Simulation summary

1. Li3Pb [Fm-3m, no. 225]: PBE volume 18.8 Å³ per atom; vs expt.: volume 18.69 Å³/atom (diffraction)
2. InB3P2Sb2 [Pm, no. 6]: PBE+D3 volume 17.8 Å³ per atom
3. ordered Si0.5Ge0.5 [Cm, no. 8], 0.5 GPa: MACE-MPA-0 (machine-learned potential) volume 21.6 Å³ per atom
4. WMo2 [P-3m1]: AM05 volume 15.5 Å³ per atom
5. Fe3Pt4Ni5 [Amm2, no. 38], +3% (010) biaxial strain: PET-OMat-S (machine-learned potential) volume 13.4 Å³ per atom
6. Hf3CN2 [Cmcm, no. 63]: PET-OMat-S (machine-learned potential) volume 12.0 Å³ per atom
7. CdS [P63/mmc], +3% biaxial strain in the (11-20) plane: PBE volume 21.7 Å³ per atom; vs expt.: unstrained CdS (F-43m): volume 24.81 Å³/atom (diffraction)
8. Pb2HfSnO6 [P4/mmm, no. 123]: SevenNet-l3i5 (machine-learned potential) volume 14.2 Å³ per atom
9. Ni2PbSn2O8 [R-3m, no. 166]: PBE+U volume 13.5 Å³ per atom
10. t-zirconium oxide, under uniaxial strain of +1% in the [110] direction: LDA volume 10.8 Å³ per atom; vs expt.: unstrained ZrO2 (P42/nmc): volume 11.16 Å³/atom (diffraction)
11. TiCoSi [Pnma], -1.5% uniaxial strain along [010]: PBE volume 13.0 Å³ per atom
12. W3GeSi5 [Cm, no. 8]: PBEsol volume 13.6 Å³ per atom
13. Nb7MoN8 [Pmm2], +0.8% biaxial strain in the (010) plane: r2SCAN volume 10.7 Å³ per atom
14. ScInAl2N4 [P3m1, no. 156], 3 GPa: MACE-MPA-0+D3(BJ) (machine-learned potential) volume 12.3 Å³ per atom
15. neodymium monosulfide [Fm-3m, no. 225]: PBE volume 24.2 Å³ per atom; vs expt.: volume 23.16 Å³/atom (diffraction)
16. B2 NiMn [Pm-3m, no. 221]: r2SCAN volume 12.4 Å³ per atom; vs expt.: volume 13.23 Å³/atom (diffraction)